Co3Ti2S2 in R-3m, on the lattice of Co3Sn2S2 by hybrid DFT (HSE06) (remark: doubtful) -> calculated energy gap 0.0 eV
Y2S2Se in Imm2 by DFT (r2SCAN) -> calculated energy gap 1.8 eV
CoNi3 in P-6m2 by DFT-LDA (remark: doubtful: the average over energy may be far from the value at the Fermi level itself, and can even change the other way) -> near-Fermi-level density of states (DOS, window half-width ≈ 0.2 eV) 1.360 states/eV per atom
Nb3Ru4Pt in I4/mmm by hybrid DFT (HSE06) -> calculated energy gap 0.0 eV
Ta3O8 in Pmma by DFT (r2SCAN) -> cell volume per atom 13 Å3/atom; vs experiment: volume = 13.02 Å³/atom (diffraction)
CrMoN2 in P4/mmm by DFT (PBEsol) -> net spin moment 0.5 μB/atom
Sc2SnSb in Cmcm by DFT (PBEsol) -> near-Fermi-level density of states (DOS, window half-width ≈ 0.2 eV) 0.386 states/eV per atom, G_H 35.16 GPa, VRH-averaged elastic modulus E 90.90 GPa, isotropic Poisson ratio (VRH) 0.293, aggregate compressional wave velocity V_P 4.561 km s⁻¹, aggregate shear-wave velocity V_S 2.469 km s⁻¹
C15 CaIr2 by MACE-MPA-0 (machine-learned potential) -> cell volume per atom 18 Å3/atom
Fe3Cu4 in R3, +4.5% biaxial strain in the (10-10) plane by hybrid DFT (HSE06) -> calculated energy gap 0.0 eV
Au5Zn3 in P4/mmm, +0.5% biaxial strain in the (001) plane by HSE03+SOC -> calculated energy gap 0.0 eV
SrMnF6 in P312, on the lattice of CaMnF6 by WC -> calculated energy gap 2.4 eV
Y2CuAl in P4/mmm by DFT (PBEsol) -> incompressibility 72 GPa
NbCr6Mo in P4/mmm, +2.25% shear strain between [100] and [001] by DFT (PBEsol) -> near-Fermi-level density of states (DOS, window half-width ≈ 0.2 eV) 0.554 states/eV per atom, E(ε) − E(0) 1.824 meV atom⁻¹, shearing stress 2.092 GPa
Cr3Mg4Al4 in Cm by DFT (PBEsol) -> near-Fermi-level density of states (DOS, window half-width ≈ 0.4 eV) 0.533 states/eV per atom, near-E_F spin polarization -22.70 %, maximum local spin moment 3.342 μ_B
Mn3Ir in Pm-3m by SevenNet-0 (machine-learned potential) (remark: doubtful: the cell is unstable against strain in DFT) -> incompressibility 371 GPa
In2Ga4Te3S3 in Cm, +6.75% shear strain between [010] and [001] by DFT-LDA -> calculated energy gap 1.0 eV
potassium tellurate(VI) in I4/mmm by DFT (PBEsol) (remark: without LO-TO splitting) -> highest optical phonon frequency at Γ 712 cm^-1
Pb5HgS6 in C2/m, +0.8% biaxial strain in the (001) plane by hybrid DFT (HSE06) -> lattice parameter a 7.320 Å, cell length b 12.50 Å, c-axis length 7.257 Å, ρ_calc 7.622 g/cm³, average nearest-neighbor distance ⟨d_NN⟩ 2.827 Å, minimum distance from Pb to its nearest neighbors 2.840 Å
Pt3Al5 in Cmmm by SevenNet-l3i5 (machine-learned potential) (remark: without LO-TO splitting) -> highest optical phonon frequency at Γ 374 cm^-1
KSrAs in P4/nmm by PET-OMAD-S+D3(BJ) (machine-learned potential) -> stiffness matrix element C44 3.65 GPa, isotropic Poisson ratio (VRH) 0.337
Ti3S3Se2Te in P3m1 by r2SCAN+D3(BJ) (remark: doubtful: it includes the strain energy of another functional's geometry) -> formation energy -1.2 eV atom⁻¹
Fe2AgS4 in Fd-3m by PBEsol+DMFT (remark: not the ground state) -> largest lasting magnetic moment of any d shell in the paramagnetic regime 1.234 μ_B, largest instantaneous d-shell moment m_inst 1.955 μ_B, quasiparticle mass enhancement factor m*/m_b 2.359
La4PTe3 in R-3m by DFT (r2SCAN) -> formation energy -1.9 eV atom⁻¹
Y2PdZn in P4/mmm by r2SCAN+rVV10 -> cell volume per atom 22 Å3/atom